Computed values

Crystal	Space group	Case	experiment	Method	Volume [Å^3/atom]
SrSi2	No. 212	-	volume = 23.26 Å³/atom (diffraction)	r²SCAN	23.3
Ca2Zr7O16	No. 148	-	-	r²SCAN	12.4
Cd2ZnSe3	No. 44	-	-	r2SCAN+rVV10	26.3
RbAuSe	Cmcm	-	volume = 31.76 Å³/atom (diffraction)	r2SCAN+rVV10	31.3
antiperovskite Sc3SnC	-	-	-	r2SCAN+rVV10	18.4
ScSe2S	Cmcm	-	-	r2SCAN+D4	20.1
NaMgFe(SO4)3	No. 161	-	-	r2SCAN+U	12.8
LuNi5Sn	Pnma	-	-	r2SCAN+rVV10	13.5
Y8Cl	P-3m1	no spin	-	r²SCAN	31.5
RbBS3	No. 14	-	volume = 23.33 Å³/atom (diffraction)	r2SCAN+rVV10	22.9
TbPdTl	No. 189	-	volume = 21.80 Å³/atom (diffraction)	r²SCAN	22.2
Rh2As	Pnma	-	-	GGA-PBEsol	14.0
Ga2Te5	No. 12	-	-	r2SCAN+rVV10	32.0
CsZr2(AsO4)3	R-3c	-	-	r²SCAN	16.5
L21 TbCu2In	-	-	volume = 18.10 Å³/atom (diffraction)	r²SCAN	17.9
HfOsSb	No. 216	-	-	r²SCAN	21.0
FeBeB	No. 62	-	-	r²SCAN	8.1
Ba2(CN2)F2	No. 164	-	-	HSE	20.2
full-Heusler Co2CrAl	-	-	-	r²SCAN	11.4
half-Heusler YNiSb	-	-	volume = 20.96 Å³/atom (diffraction)	r2SCANh	21.0
TiCu2	Cmcm	-	-	r²SCAN	13.1
Sb4AsTe7	No. 164	-	-	r2SCAN+D4	31.7
Ga3AsTe2Se	Cm	-	-	r2SCAN+rVV10	27.2
Sc2TlP	No. 166	-	-	r2SCAN+rVV10	21.8
HoBr2F	No. 194	-	-	HSE06+D3	22.6
FeTa2S6	No. 162	-	-	r2SCAN+rVV10	19.7
LaPd2Ga	No. 33	-	-	r²SCAN	19.9
NiAuBi3	No. 11	-	-	r²SCAN	25.0
Hg3Cd8ZnS12	No. 1	-	-	HSEsol	24.2
RbCu7Sb8F48	No. 225	non-spin-polarized	-	r²SCAN	17.5
SrZr3N4	No. 221	-	-	r2SCAN+rVV10	13.1
pyrite-type MgSe2	-	-	-	r2SCAN+rVV10	22.3